## Li2PdCl6 in P-1, (001) surface
r²SCAN+rVV10 results
semilocal ionisation energy: 8.14 eV
semilocal electron affinity: 6.51 eV

## Al2 S1 Se3 Zn1 in R3̄m, #166
r²SCAN+rVV10 results
formation energy: -1.01 eV/atom

## hexagonal ReB2 in P63/mmc
r2SCAN results
formation energy: -0.46 eV/atom

## CsLiWO₄ (lithium cesium tungstate) in I4̄, #82
TASK results
computed excess of the least direct gap over the band gap in TASK: 0.05 eV

## In1 Nd1 Ni4 in F4̄3m, #216, compare: mixture
LDA against the same mixture relaxed again results
energy in LDA above the mixture of its competing phases: -9 meV per atom

## Be1 Ge1 Y1 in P6₃/mmc, #194
r²SCAN+rVV10 results
magnetic moment: 0.00 μB/atom

## chalcopyrite-type zinc tin antimonide
HSE06 results
computed band gap: 0.58 eV
experimental value: band gap = 0.4 eV

## O6 Re1 Ta1 in R3, #146
r²SCAN+rVV10 results
formation energy: -2.28 eV/atom

## La2Be2SnO7 in P-421m
r2SCAN results
magnetic moment: 0.00 μB/atom

## La2OsSiAs in P4/nmm
r2SCAN results
density: 7.40 g/cm³
energy above competing phases: 24 meV/atom
cohesive energy: 5.84 eV/atom
states at Fermi level: 0.70 per eV per atom

## Ir1 La2 Rh1 in Fm3̄m, #225, no spin
r²SCAN+rVV10 results
formation energy: -0.64 eV/atom

## CaSeO3 in R-3
r²SCAN+rVV10 results
formation energy: -1.98 eV/atom

## Au3 Cs1 S2 in P3̄m1, #164
r²SCAN+rVV10 results
formation energy: -0.52 eV/atom

## O3 Sb1 Sc1 in Pnma, #62
r2SCAN results
volume: 12.8 Å³/atom

## Al2 Fe1 Te4 in I4̄, #82
r2SCAN results
magnetic moment: 0.00 μB/atom

## Al₃InP₄ region 0.7 µm thick with a doping level of 1 × 10¹⁵ cm⁻³
band-to-band tunnelling in the simulated diode, from HSE06-matched PBE bands results
remark: an upper limit
log10 of the tunnelling current at breakdown: -20 A/cm²

## Ni1 Te4 Ti2(001) surface in C2/m, #12, another cut
r²SCAN+rVV10 results
surface energy: 0.45 J/m2

## Al1 Cl1 H4 Sr1 in P1̄, #2
r2SCAN results
magnetic moment: 0.00 μB/atom

## Ba1 H1 Na1 O1 in P4/mmm, #123
r2SCAN results
computed band gap: 2.50 eV

## Hg1 Lu2 S4(010) surface in Pnma, #62
r²SCAN+rVV10 results
remark: perhaps lowered by a distortion
surface energy: 0.81 J/m2

## Bi2 La1 Ni2 in P4/nmm, #129
r2SCAN results
magnetic moment: 0.00 μB/atom

## ScOF (scandium oxide fluoride) in Pbca, #61
r²SCAN+rVV10 results
density: 3.90 g/cm³
cohesive energy: 6.78 eV/atom

## C5 Ga2 Ta2 Ti4 in P3̄m1, #164
r2SCAN results
magnetic moment: 0.00 μB/atom

## As2 Cs3 Lu1 in Immm, #71
r²SCAN+rVV10 results
computed band gap: 0.28 eV

## Br/3C-SiC(111) (Si face, ε = −2.05%)
PBEsol results
remark: counted from the hydrogen-terminated face
added surface stress: -10.2 N/m

## Bi1 K4 Li2 Sb1(010) surface in Pmma, #51
HSE06, with the vacuum from r²SCAN+rVV10 results
ionisation energy by HSE06 at the most stable face: 2.75 eV
electron affinity by HSE06: 1.41 eV

## Ir1 Re1 Rh2 in Cmcm, #63
r2SCAN results
magnetic moment: 0.00 μB/atom

## Au1 Ge1 Th1(101̄2) surface in P6₃/mmc, #194
r²SCAN+rVV10 results
work function: 3.65 eV

## Ca1 Cs1 Sb1 in P4/nmm, #129
r²SCAN+rVV10 results
density: 3.83 g/cm³
energy above competing phases: -97 meV/atom
cohesive energy: 2.96 eV/atom

## Ag1 Al1 S1 Se1 in P3m1, #156
r²SCAN+rVV10 results
formation energy: -0.74 eV/atom

## Cl6 Hg1 Sn1(0001) surface in R3̄, #148
r²SCAN+rVV10 results
surface energy: 0.17 J/m2

## Si: the Si(001) surface with 1 B, 1 Ge and 1 Si added, structure dc6baf
PBEsol results
energy from the start: -1.09 eV